First-principles data

According to PET-MAD-S 1.6 (machine-learned potential), tetragonal strontium copper indium germanide (SrCuIn₂Ge) (space group I4mm) has a mean atomic volume of 22.9 A^3/atom.
At the PET-OMAD-S+D3(BJ) (machine-learned potential) level, hexagonal lithium barium silver arsenide (LiBa₂AgAs₂) (space group P6̄m2) shows a mean atomic volume of 25.2 A^3/atom.
At the SevenNet-l3i5 (machine-learned potential) level, orthorhombic tantalum molybdenum vanadium carbide (Ta₂MoVC₄) (space group Pmm2) shows a mean atomic volume of 10.7 A^3/atom.
At the DFT (r2SCAN) level, tetragonal Ti-Ir-Pd compound Ti₄IrPd (space group P4/mmm) shows a mean atomic volume of 15.6 A^3/atom.
At the revM06 level, orthorhombic ordered Ga₀.₅Al₀.₅BP₂ (space group Amm2) (biaxial ε∥ = -1%, (001) plane) shows a mean atomic volume of 15.4 A^3/atom.
According to Stillinger-Weber (force field), Cd3ZnS3Te (space group R3m) has a mean atomic volume of 25.6 A^3/atom.
According to PET-MAD-S 1.6 (machine-learned potential), tetragonal Cu₂AlBSe₄ (space group I4̄) has a mean atomic volume of 19.2 A^3/atom.
At the TM level, monoclinic titanium ruthenium platinum silicide (Ti₄RuPtSi₄) (space group C2/m) shows a mean atomic volume of 14.7 A^3/atom.
At the DFT (r2SCAN) level, zinc-blende mercuric telluride (-0.5% [110] uniaxial strain) shows a mean atomic volume of 35.5 A^3/atom. Experiment gives unstrained HgTe (F-43m) a volume of 34.01 Å³/atom (diffraction).
According to rVV10, trigonal iron gallium sulfide (Fe₂Ga₂S₅) (space group P3̄m1) (remark: not the ground state) has a mean atomic volume of 19.3 A^3/atom.
According to HISS, CuSbAs2 (space group I-42d) has a mean atomic volume of 23.9 A^3/atom.
At the DFT-LDA level, tetragonal SrPtGe₂Si (space group I4mm) shows a mean atomic volume of 19.0 A^3/atom.
According to vdW-DF, W2P3 (space group P-6m2) has a mean atomic volume of 16.6 A^3/atom.
At the DFT (PBEsol) level, SrCd3S4 (space group P4/mmm) shows a mean atomic volume of 21.6 A^3/atom.
According to DFT (r2SCAN), Sn3TeSeI2 (space group Cm) has a mean atomic volume of 37.1 A^3/atom.
At the SOGGA level, Mg3Cd2Se5 (space group R-3m) shows a mean atomic volume of 20.9 A^3/atom.